Simulation summary

Ta20C16N4H [P1], no spin; r2SCAN; calculated band-gap energy: 0.00 eV
La3ReO6Cl3 [P63/m]; HSE06; calculated band-gap energy: 2.41 eV
Tl₂Ge₆S₇ [Cm]; HSE06; calculated band-gap energy: 0.36 eV
CuGeAsS [R3m]; HSE06; calculated band-gap energy: 0.39 eV
Ag₈Al₇MoF₃₂ [P-1]; HSE06; calculated band-gap energy: 2.72 eV
Th₃N₄ [R-3m]; HSE06; calculated band-gap energy: 2.36 eV; vs observed: band gap = 1.7 eV
Zn5O4F2 [Pnnm]; DD-RSH-CAM with spin-orbit coupling; calculated band-gap energy: 4.61 eV
InAsS₄ [I-4]; HSE06+D3; calculated band-gap energy: 2.96 eV
AlO₂H [P6₃/mmc]; r2SCAN; calculated band-gap energy: 6.66 eV
Cs12Ag5BiAuTa5Te20Se4 [F222]; r2SCAN; calculated band-gap energy: 0.49 eV
CaNi [P6₃/mmc]; r2SCAN+rVV10; calculated band-gap energy: 0.00 eV
NaNb₃N₄ [P6₃/mmc]; r2SCAN; calculated band-gap energy: 0.00 eV
Cd2HfO4 [P4122]; HSE06; calculated band-gap energy: 3.26 eV
LiCaLaWO₆ [Pc]; HSE06; calculated band-gap energy: 4.71 eV
Ti7Ta2Sn2C6As2 [P2/m]; PBEsol; calculated band-gap energy: 0.00 eV
PtIn₁₆Sn₁₅O₅₆ [R-3m]; HSE06; calculated band-gap energy: 2.13 eV
ordered Ga₀.₂Al₀.₈P [Cmc2₁]; HSE06; calculated band-gap energy: 2.53 eV
TaSi2P4 [P63/mmc]; r2SCAN; calculated band-gap energy: 0.00 eV
Ba₃Si₄Te [I4/mcm]; HSE06 with spin-orbit coupling; calculated band-gap energy: 1.28 eV
ZrNbSi₂SbSe [P4/nmm]; r2SCAN; calculated band-gap energy: 0.00 eV
NaAlS₂ [I-42d]; DD-RSH-CAM; calculated band-gap energy: 5.88 eV
Ca₃Y₃Al₂ [Im-3m]; r2SCAN; calculated band-gap energy: 0.00 eV
Ba6Cu4Sc3InO10S4 [Amm2]; r2SCAN; calculated band-gap energy: 2.01 eV; vs observed: Ba3Sc1.5In0.5O5Cu2S2 (alloy, I4/mmm): band gap = 2.8 eV (diffuse reflectance)
luzonite-type In3GaAs4 [P-43m]; DD-r2SCANH with spin-orbit coupling; calculated band-gap energy: 0.47 eV; vs observed: In0.75Ga0.25As (alloy, F-43m): band gap = 0.57 eV (12 K, band-to-band photoluminescence peak)